DFT results

Crystal; Symmetry; Case; Theory; Remark; V/N [A^3/atom]; observed
perovskite-type Mn4C; Pm-3m; -2% biaxial strain in the (111) plane; PBE; doubtful; 10.5; -
ordered PtNiSi₀.₅Ge₁.₅; Pm, #6; uniaxial [001] strain of +1%; PBEsol; -; 14.4; -
ordered Ti₀.₅Zr₀.₅C; P4/mmm, #123; -; rev-vdW-DF2; -; 11.7; -
NaSrTa2O6; Cmmm; -1% biaxial strain in the (001) plane; LAK; -; 12.7; -
PdFe; R-3m; -; PBE; -; 13.9; -
ordered In₀.₅Ga₀.₅As; P3m1, #156; -; r2SCAN; -; 25.6; -
cubic strontium titanium trioxide; -; uniaxial [111] strain of +1.2%; LDA; -; 11.6; unstrained SrTiO3 (Pm-3m): volume 11.91 Å³/atom (diffraction)
CdNiO₄; Imma, #74; at 9 GPa; LDA; -; 11.6; -
Ta3Nb5N8; P3m1; +3% biaxial strain in the (0001) plane; r2SCAN; -; 11.4; -
AlCuTi₂; Cmmm, #65; at 2 GPa; EAM (force field); -; 15.7; -
hafnium(IV) silicate (HfSiO₄); Fmmm, #69; uniaxial [010] strain of -0.8%; PBEsol; -; 23.4; unstrained HfSiO4 (I41/amd): volume 10.73 Å³/atom (diffraction)
AlRuLi₂; F-43m, #216; -; PET-MAD-S 1.6 (machine-learned potential); -; 13.3; -
In₄Ag; I4/mmm, #139; -; SevenNet-l3i5 (machine-learned potential); -; 25.3; -
rhombohedral elemental bismuth; -; -; LDA; -; 33.4; volume 35.38 Å³/atom (diffraction)
GaB₄P₅; Cm, #8; -; PET-OMat-S (machine-learned potential); -; 13.2; -
Ta3Ge4Si2; C222; -1% uniaxial strain along [001]; PET-MAD-S 1.6 (machine-learned potential); -; 15.3; -
Al₂Pt₂CoTi; Amm2, #38; -; EAM (force field); doubtful: it relaxed to a cell whose proportions differ from the given one's by over 8%; 14.9; -
PbRbI₂Br; Pmmm, #47; 1.5 GPa, relaxed from P21/m; PET-OMat-S (machine-learned potential); -; 42.4; -
Ge3Si2; R3m; -; PBE; -; 22.8; -
FePt; Pm-3m, #221; -; r2SCAN+rVV10; not the ground state; 14.1; FePt (P4/mmm): volume 13.80 Å³/atom (diffraction)
ordered Zr₀.₅Ti₀.₅MoSi₂; Pmm2, #25; uniaxial [001] strain of -2%; PBE; -; 15.7; -
lead(II) titanate (PbTiO₃); P4mm, #99; +3.6% biaxial strain parallel to (001); r2SCAN; -; 12.8; unstrained PbTiO3 (P4mm): volume 12.62 Å³/atom (298 K, diffraction)
ordered TiSe₁.₅Te₀.₅; P3m1, #156; -; LDA; -; 22.1; -
Ta3SbO10; Pm; -; PBE; -; 14.1; -